Computed values

formula; space group; case; functional; result; lab value
HgPb3 intermetallic; Pm-3m; -; r²SCAN; theoretical VBM–CBM gap 0.00 eV; -
KSbBr4; C2/c; -; r²SCAN+rVV10; theoretical Kane energy at the minimum direct band gap 1.41 eV; -
BePdS2; P42/mmc; temperature: 300, bands: hse06, carriers: holes, doping: 19; phonons at Γ and the response to a field (r²SCAN); "zero-frequency dielectric constant ε(0) given to AMSET 10.6; effective energy of the polar optical phonons 39 meV"; -
RaPdTl intermetallic; P-62m; -; anisotropic Eliashberg theory in PBEsol; T_c (aniso. Eliashberg) 1.2 K; -
Li2In3 intermetallic; P4/m; -; r²SCAN; "mass density 5.62 g/cm^3; decomposition energy (negative if stable) 47 meV atom⁻¹; cohesive energy per atom 2.35 eV per atom; N(E_F) 0.30 per eV per atom"; -
W(BO3)2; P-3; -; HSE06; theoretical E_g (direct) 4.21 eV; -
LaCd2SbO6; P21; -; r²SCAN; "mass density 7.21 g/cm^3; decomposition energy (negative if stable) 18 meV atom⁻¹; cohesive energy per atom 4.64 eV per atom"; -
tetragonal CsAuBr3 perovskite; I4/mmm; -; HSE06; theoretical E_g (direct) 0.79 eV; band gap = 1.6 eV (optical measurement)
PbPtO3; Cmcm; temperature: 300; Boltzmann equation in PET-MAD, on a structure that the potential relaxed and DFT didn't; "mean phonon thermal conductivity κ_ph at room temperature from the Peierls-Boltzmann equation with a learned interatomic potential 17.25 W m⁻¹ K⁻¹; lattice thermal conductivity along the most conductive direction at room temperature from the Boltzmann transport equation with a machine-learned potential 33.28 W m⁻¹ K⁻¹; lattice thermal conductivity along the least conductive direction at room temperature (BTE, machine-learned potential) 4.53 W m⁻¹ K⁻¹; κ_ph anisotropy ratio (max/min, 300 K, MLFF + BTE) 7.35; isotropic average of κ_l at room temperature in the absence of isotopic disorder (MLFF-based Boltzmann transport calculation) 17.37 W m⁻¹ K⁻¹; phonon ⟨Γ/ω⟩ at room temperature (MLIP, BTE) 0.9 %"; -
calcium iron zinc arsenide (CaFeZnAs2); P21/c; -; r²SCAN; magnetization M 0.00 μB per atom; -
calcium lead titanium oxide (CaPbTi2O6); Amm2; -; r²SCAN; magnetization M 0.00 μB per atom; -
SrNiN; P4/mmm; -; r²SCAN; "mass density 5.20 g/cm^3; cohesive energy per atom 4.38 eV per atom"; -
Ba2H2ICl; P4mm; -; DD-r²SCANH with spin-orbit coupling; theoretical VBM–CBM gap 5.25 eV; -
AgAl; P213; -; r²SCAN; "mass density 6.75 g/cm^3; cohesive energy per atom 3.21 eV per atom; N(E_F) 0.173 per eV per atom"; -
hafnium telluride (Hf3Te2); I4/mmm; wavelength: 633, thickness: 10; r²SCAN+D4, from the optical spectrum; free-carrier plasma energy 3.03 eV; -
tetragonal calcium disilicide; -; -; r²SCAN+rVV10; "mass density 2.62 g/cm^3; decomposition energy (negative if stable) 17 meV atom⁻¹; cohesive energy per atom 4.38 eV per atom; N(E_F) 0.25 per eV per atom"; density = 2.58 g/cm³ (α-ThSi2 type, high-pressure high-temperature synthesised form, X-ray diffraction)